Task: estimate the r2SCAN meta-GGA result for In2AlGaO6 [R3].
Answer: conduction-band effective mass 0.24 m_e

Task: estimate the DFT (PBE) result for Mo2PtAg [Pmm2] (-1% uniaxial strain parallel to [001]).
Answer: average DOS within approximately ±0.2 eV of the Fermi level 0.636 states/eV per atom, mean magnitude of the group velocity on the Fermi surface 3.608 10⁵ m/s, E_strained − E_unstrained 1.457 meV atom⁻¹ and stress along the uniaxial loading direction (positive for tension) -2.936 GPa

Task: estimate the LDA (VWN) result for a sheet of HfSSe.
Answer: hole eff. mass (directional harmonic avg.) 0.184 m_e

Task: estimate the DFT-LDA result for CdHgSe2 [P-4m2] (-3% biaxial strain in the (001) plane) (remark: without LO-TO splitting).
Answer: highest Γ-point phonon frequency 195 cm-1

Q: What does DFT (PBE) give for Ti2GeO [Cmmm]?
A: The volume per atom is 14.8 Å³/atom.

Q: What does r2SCAN meta-GGA give for a sheet of HfPt2SSe5 (+2% uniaxial strain along a shortest lattice vector) (remark: doubtful)?
A: The E_vac − E_CBM is 4.83 eV.

Q: What does PBE+D3 give for SnGeO4 [Cmmm] (-1.2% uniaxial strain parallel to [010]) (remark: without LO-TO splitting)?
A: The highest Γ-point phonon frequency is 754 cm-1.

Task: estimate the PET-OMAD-S (machine-learned potential) result for zinc-blende GaAs [F-43m].
Answer: volume per atom 22.7 Å³/atom
In the lab, it shows a volume of 22.59 Å³/atom (diffraction).

Task: estimate the DFT (PBE) result for CsCl-type RbI [Pm-3m].
Answer: theoretical minimum direct energy gap 3.583 eV
When RbI (rocksalt, Fm-3m) is measured, the band gap is 6.1 eV.

Task: estimate the DFT-LDA result for a sheet of GaSe.
Answer: E_vac − E_CBM 3.68 eV

Task: estimate the DFT (PBEsol) result for IrPt3Ni4Si8 [Pm] (+0.8% uniaxial strain along [100]).
Answer: maximum first-shell Si–neighbour separation r_max 2.859 angstrom and average transverse strain -0.230 %

Q: What does PBE+D3 give for InAlO3 [P63/mmc] (at 3 GPa)?
A: The volume per atom is 11.1 Å³/atom.

Task: estimate the DFT (PBE) result for GaAlSb2 [C2/m] (+1% biaxial strain in the (001) plane) (remark: doubtful: the k-mesh, or the interpolation on it, may be too coarse).
Answer: average DOS within approximately ±0.2 eV of the Fermi level 0.375 states/eV per atom and mean magnitude of the group velocity on the Fermi surface 9.042 10⁵ m/s

Task: estimate the DFT (PBEsol) result for Al [Im-3m].
Answer: volume per atom 16.6 Å³/atom
As measured, Al (Fm-3m) has a volume of 16.41 Å³/atom (diffraction).

Q: What does revTPSS give for Hf2Ti2CN3 [Cm]?
A: The average DOS within approximately ±0.2 eV of the Fermi level is 0.352 states/eV per atom.

Task: estimate the DFT (PBE) result for NaMn2InS4 [I-42m].
Answer: formation enthalpy -0.73 eV/atom